PET-OMAD-S (machine-learned potential) predicts that pyrochlore La2Ti2O7 has an atomic volume of 12.8 A^3/atom. Experiment gives La2Ti2O7 (P21) a volume of 12.65 Å³/atom (diffraction).